Calculated properties

GaCoMo (space group I4mm, no. 107) / DFT (PBEsol) / frequency of the lowest Γ-point optical mode (negative values denote imaginary frequencies): 171.6 cm⁻¹
UIr2 (space group Fd-3m) / DFT-LDA / DOS near E_F (about ±0.4 eV): 1.839 states/eV per atom / spin polarization around the Fermi energy: 23.35 % / maximum spin magnetic moment on a single atom: 0.775 Bohr magnetons
NiPd₃SiGe₃ (space group Pm, no. 6) / r2SCAN meta-GGA / average distance from Ge to its 6 nearest neighbors: 2.532 Å / average distance from Si to its 6 nearest neighbors: 2.501 Å
RbBaHgBi (space group F-43m), (110) surface, 5.9 Å film / HSE06 hybrid DFT / surface energy σ: 0.21 J m⁻²
MnFe2Pt (space group I4/mmm), (100) surface, 7.2 Å film / HSE06 hybrid DFT (remark: not the ground state) / calculated electronic band gap: 0.00 eV
SnCsSb (space group P3m1, no. 156), substitutional bismuth impurity at the antimony site, site fraction 1/9 / DFT (PBEsol) / substitutional energy: 0.16 eV
Mo₃WSe₆Te₂ (space group Cm, no. 8), neutral selenium vacancy (site 6 of 6), 24 atoms per supercell / HSE06 hybrid DFT / calculated widest band gap in the vicinity of the Fermi level: 0.700 eV / calculated ε(lowest unoccupied) − ε(highest occupied): 0.700 eV
YNbSi (space group P4/nmm), (100) surface, 13.9 Å film / DFT-LDA (remark: doubtful: it includes the strain energy of another functional's geometry) / surface energy σ: 2.11 J m⁻²
AuPt₄, (101)-oriented film, ≈10-Å-thick layer, film plane {531} in the underlying cubic frame, outermost Pt exchanged for Pd / HSE06 hybrid DFT / calculated electronic band gap: 0.00 eV
Ta (space group Im3̄m, no. 229), (001) surface, 11.5 Å slab / r2SCAN meta-GGA / work function φ: 3.83 eV [experimental value: work function = 4.15 eV (single crystal, (001) face)]
tetragonal GeO₂, (100) surface, 11.1 Å slab / rSCAN / conduction band minimum below the vacuum level: 6.10 eV
In3Cu2Co2Sb3 (space group P3m1) / MACE-MPA-0 (machine-learned potential) / frequency of the lowest Γ-point optical mode (negative values denote imaginary frequencies): 41.45 cm⁻¹
MoSSe (space group R3m, no. 160), freestanding sheet, thickness of 4 layers / HSE06+D3 / cleavage energy: 0.37 J m⁻²
Mg9In2Al (space group P4/mmm), Ca substituting for Mg (site 1 of 4), 1 in 36 / HSE12 / DOS near E_F (about ±0.4 eV): 0.343 states/eV per atom
MoNbTaZrS₈ (space group Pmm2, no. 25) / r2SCAN+rVV10 / V/N: 20.0 A^3/atom
UGeTe (space group I4/mmm, no. 139) / HSE06 hybrid DFT / DOS near E_F (about ±0.2 eV): 0.217 states/eV per atom / spin polarization around the Fermi energy: 18.32 % / maximum spin magnetic moment on a single atom: 1.934 Bohr magnetons [experimental value: ordered moment = 1.5 μB (for U, 4 K, neutron powder diffraction)]